Simulation summary

AFQMC on cohesion (with the RPA's size correction) predicts that GePN3 in P21 has a cohesive energy by AFQMC of 4.675 eV per atom and a share of the cohesive energy that comes from correlation of 51 %.
r²SCAN gives thorium monophosphide (ThP) in Fm-3m a volume of 25.3 Å³ per atom. When ThP (Fm-3m) is measured, the volume is 24.62 Å³/atom (diffraction).
r²SCAN gives CoCu8 in I4/mmm a net moment of 0.00 μB per atom.
HSE gives LiTcO4 in I-4 a theoretical least direct gap of 5.23 eV and a theoretical band gap with spin-orbit coupling of 5.21 eV.
r2SCAN+U gives ferric titanate (Fe<sub>2</sub>TiO<sub>5</sub>) in C2/c a largest atomic moment of 3.84 μB, a magnetisation of 0.00 T and a lead of parallel spins over the best other order of -151 meV per magnetic atom.
r²SCAN predicts that olivine-type LiCaAsO<sub>4</sub> has a density of 3.42 g/cm³, an energy above competing phases of 13 meV/atom and a cohesive energy of 4.88 eV/atom.
r²SCAN gives CdSc2O4 in Fd-3m an energy of formation of -3.11 eV per atom.
r²SCAN predicts that NaInS<sub>2</sub> in R-3m has a relative energy of the chalcopyrite form of 38 meV per atom.
r2SCAN+U+rVV10 predicts that CaV<sub>3</sub>O<sub>8</sub> in C2/m has a volume of 13.0 Å³ per atom.
HSE predicts that SbO<sub>2</sub>(OH) in Fdd2 has a theoretical band gap of 3.16 eV.
r²SCAN predicts that Cu<sub>2</sub>HgGeSe<sub>2</sub>S<sub>2</sub> in Fmm2 has a volume of 21.5 Å³ per atom.
r²SCAN predicts that CN in P63/mmc has an energy of formation of 0.30 eV per atom.